Simulation summary

tetragonal ordered Sr0.8Ca0.2F2 [I4/m]
functional: r²SCAN
highest phonon frequency: 405 cm-1
highest longitudinal phonon frequency at gamma: 405 cm-1
mean phonon frequency: 224 cm-1
Debye temperature of the mean phonon frequency: 429 K
widest phonon gap: 0 cm-1
zero point energy: 41.6 meV/atom

scheelite-type scandium vanadate
functional: r²SCAN
highest phonon frequency: 915 cm-1
highest longitudinal phonon frequency at gamma: 914 cm-1
mean phonon frequency: 402 cm-1
Debye temperature of the mean phonon frequency: 771 K
widest phonon gap: 157 cm-1
zero point energy: 74.8 meV/atom

triclinic V3CrSe6 [P-1]
functional: r²SCAN
remark: may be too low, without LO-TO splitting
highest phonon frequency: 281 cm-1

AgHgSI [Pmma]
functional: r2SCAN+rVV10
highest phonon frequency: 344 cm-1
highest longitudinal phonon frequency at gamma: 344 cm-1
mean phonon frequency: 117 cm-1
Debye temperature of the mean phonon frequency: 224 K
widest phonon gap: 97 cm-1
zero point energy: 21.7 meV/atom

rhombohedral RhS2Br12 [R-3m]
functional: r2SCAN+rVV10
remark: has imaginary modes; may be too low, without LO-TO splitting
highest phonon frequency: 315 cm-1

CaPtO3 [Pnma]
functional: r²SCAN
highest phonon frequency: 656 cm-1
highest longitudinal phonon frequency at gamma: 656 cm-1
mean phonon frequency: 347 cm-1
Debye temperature of the mean phonon frequency: 666 K
widest phonon gap: 25 cm-1
zero point energy: 64.5 meV/atom

monoclinic MnLiK2O4 [C2/m]
functional: r2SCAN+U
highest phonon frequency: 873 cm-1
highest longitudinal phonon frequency at gamma: 870 cm-1
mean phonon frequency: 324 cm-1
Debye temperature of the mean phonon frequency: 622 K
widest phonon gap: 239 cm-1
zero point energy: 60.3 meV/atom

monoclinic GdTaO4 (gadolinium tantalate) [P2/c]
functional: r²SCAN
highest phonon frequency: 822 cm-1
highest longitudinal phonon frequency at gamma: 821 cm-1
mean phonon frequency: 355 cm-1
Debye temperature of the mean phonon frequency: 680 K
widest phonon gap: 0 cm-1
zero point energy: 66.0 meV/atom

monoclinic As2O2Cl6 [P21/c]
functional: r2SCAN+rVV10
highest phonon frequency: 784 cm-1
mean phonon frequency: 258 cm-1
Debye temperature of the mean phonon frequency: 495 K
widest phonon gap: 170 cm-1
zero point energy: 48.0 meV/atom
isochoric specific heat at 298 K: 0.534 J/(g K)

tetragonal K2AlF5 (potassium pentafluoroaluminate) [P4/mmm]
functional: r²SCAN
highest phonon frequency: 703 cm-1
highest longitudinal phonon frequency at gamma: 702 cm-1
mean phonon frequency: 277 cm-1
Debye temperature of the mean phonon frequency: 532 K
widest phonon gap: 14 cm-1
zero point energy: 51.5 meV/atom

monoclinic OsO3F2 (osmium trioxide difluoride) [P21/c]
functional: r2SCAN+rVV10
highest phonon frequency: 1036 cm-1
highest longitudinal phonon frequency at gamma: 1036 cm-1
mean phonon frequency: 397 cm-1
Debye temperature of the mean phonon frequency: 762 K
widest phonon gap: 331 cm-1
zero point energy: 73.8 meV/atom

triclinic VMn2S4 [P-1]
functional: r²SCAN
remark: may be too low, without LO-TO splitting
highest phonon frequency: 353 cm-1

rhombohedral MgMnC2O6 [R-3]
functional: r2SCAN+U
highest phonon frequency: 1576 cm-1
highest longitudinal phonon frequency at gamma: 1576 cm-1
mean phonon frequency: 575 cm-1
Debye temperature of the mean phonon frequency: 1104 K
widest phonon gap: 322 cm-1
zero point energy: 107.0 meV/atom

hexagonal TlCu(CO3)(OH) [P63/m]
functional: r2SCAN+rVV10
highest phonon frequency: 3767 cm-1
mean phonon frequency: 602 cm-1
Debye temperature of the mean phonon frequency: 1154 K
widest phonon gap: 2263 cm-1
zero point energy: 111.9 meV/atom
isochoric specific heat at 298 K: 0.377 J/(g K)

monoclinic WNa2Te4O12 [C2/c]
functional: r²SCAN
highest phonon frequency: 925 cm-1
highest longitudinal phonon frequency at gamma: 925 cm-1
mean phonon frequency: 332 cm-1
Debye temperature of the mean phonon frequency: 637 K
widest phonon gap: 58 cm-1
zero point energy: 61.7 meV/atom

hexagonal AgLa3SiS7 [P63]
functional: r²SCAN
highest phonon frequency: 561 cm-1
highest longitudinal phonon frequency at gamma: 561 cm-1
mean phonon frequency: 205 cm-1
Debye temperature of the mean phonon frequency: 393 K
widest phonon gap: 94 cm-1
zero point energy: 38.1 meV/atom

monoclinic V2TiSe4 [C2/m]
functional: r²SCAN
remark: may be too low, without LO-TO splitting
highest phonon frequency: 269 cm-1

rhombohedral ordered In1.5Al0.5O3 [R-3]
functional: r²SCAN
highest phonon frequency: 693 cm-1
mean phonon frequency: 364 cm-1
Debye temperature of the mean phonon frequency: 699 K
widest phonon gap: 33 cm-1
zero point energy: 67.7 meV/atom
isochoric specific heat at 298 K: 0.405 J/(g K)

InGaN2 [Pmc21]
functional: r²SCAN
highest phonon frequency: 683 cm-1
highest longitudinal phonon frequency at gamma: 683 cm-1
mean phonon frequency: 374 cm-1
Debye temperature of the mean phonon frequency: 717 K
widest phonon gap: 187 cm-1
zero point energy: 69.5 meV/atom

orthorhombic NiNbGe [Pnma]
functional: r²SCAN
highest phonon frequency: 307 cm-1
mean phonon frequency: 194 cm-1
Debye temperature of the mean phonon frequency: 372 K
widest phonon gap: 9 cm-1
zero point energy: 36.1 meV/atom
isochoric specific heat at 298 K: 0.308 J/(g K)

triclinic BiYCaSrO6 [P-1]
functional: r²SCAN
highest phonon frequency: 668 cm-1
highest longitudinal phonon frequency at gamma: 665 cm-1
mean phonon frequency: 293 cm-1
Debye temperature of the mean phonon frequency: 562 K
widest phonon gap: 71 cm-1
zero point energy: 54.4 meV/atom

KLiTmF5 [P21/c]
functional: r²SCAN
highest phonon frequency: 583 cm-1
mean phonon frequency: 265 cm-1
Debye temperature of the mean phonon frequency: 509 K
widest phonon gap: 0 cm-1
zero point energy: 49.3 meV/atom
isochoric specific heat at 298 K: 0.551 J/(g K)

hexagonal Zn3PrP3 [P63/mmc]
functional: r²SCAN
remark: has imaginary modes; may be too low, without LO-TO splitting
highest phonon frequency: 358 cm-1

MgCoSiO4 [Pnma]
functional: r2SCAN+U
highest phonon frequency: 1051 cm-1
highest longitudinal phonon frequency at gamma: 1051 cm-1
mean phonon frequency: 444 cm-1
Debye temperature of the mean phonon frequency: 852 K
widest phonon gap: 181 cm-1
zero point energy: 82.6 meV/atom

FeB4O7 [P21/m]
functional: r2SCAN+U
highest phonon frequency: 1336 cm-1
highest longitudinal phonon frequency at gamma: 1336 cm-1
mean phonon frequency: 650 cm-1
Debye temperature of the mean phonon frequency: 1248 K
widest phonon gap: 0 cm-1
zero point energy: 120.9 meV/atom

monoclinic SnRhS [P21/c]
functional: r²SCAN
remark: may be too low, without LO-TO splitting
highest phonon frequency: 392 cm-1

Cu2Al2Te3S [C2]
functional: r2SCAN+rVV10
highest phonon frequency: 420 cm-1
highest longitudinal phonon frequency at gamma: 420 cm-1
mean phonon frequency: 181 cm-1
Debye temperature of the mean phonon frequency: 347 K
widest phonon gap: 35 cm-1
zero point energy: 33.6 meV/atom

orthorhombic Bi2Ca [Cmcm]
functional: r2SCAN+rVV10
highest phonon frequency: 173 cm-1
mean phonon frequency: 90 cm-1
Debye temperature of the mean phonon frequency: 172 K
widest phonon gap: 20 cm-1
zero point energy: 16.7 meV/atom
isochoric specific heat at 298 K: 0.160 J/(g K)
experiment: Debye temperature 157 K (orthorhombic ZrSi2 type, single crystal, calorimetric, low-temperature specific heat in 500 Oe)

tetragonal MgAg2GeSe4 [I-4]
functional: r2SCAN+rVV10
highest phonon frequency: 306 cm-1
highest longitudinal phonon frequency at gamma: 306 cm-1
mean phonon frequency: 147 cm-1
Debye temperature of the mean phonon frequency: 282 K
widest phonon gap: 59 cm-1
zero point energy: 27.3 meV/atom

tetragonal MnCs2F5 [P4/mmm]
functional: r2SCAN+U
highest phonon frequency: 600 cm-1
highest longitudinal phonon frequency at gamma: 595 cm-1
mean phonon frequency: 214 cm-1
Debye temperature of the mean phonon frequency: 410 K
widest phonon gap: 116 cm-1
zero point energy: 39.8 meV/atom

tetragonal In3AgP2Se2 [P-4m2]
functional: r2SCAN+rVV10
highest phonon frequency: 345 cm-1
highest longitudinal phonon frequency at gamma: 335 cm-1
mean phonon frequency: 165 cm-1
Debye temperature of the mean phonon frequency: 316 K
widest phonon gap: 88 cm-1
zero point energy: 30.7 meV/atom

CaNiIn2 [Cmcm]
functional: r²SCAN
highest phonon frequency: 198 cm-1
mean phonon frequency: 130 cm-1
Debye temperature of the mean phonon frequency: 249 K
widest phonon gap: 0 cm-1
zero point energy: 24.2 meV/atom
isochoric specific heat at 298 K: 0.293 J/(g K)